Ca6MnN5 (P63/mcm): calculated and measured properties

Lattice constant c. Calculations give 12.2 Å with PBEsol. In the lab it is 12.312 Å (powder X-ray diffraction).

Lattice constant a. Calculations give 6.155 Å with PBEsol. Measurements give 6.227 Å (powder X-ray diffraction).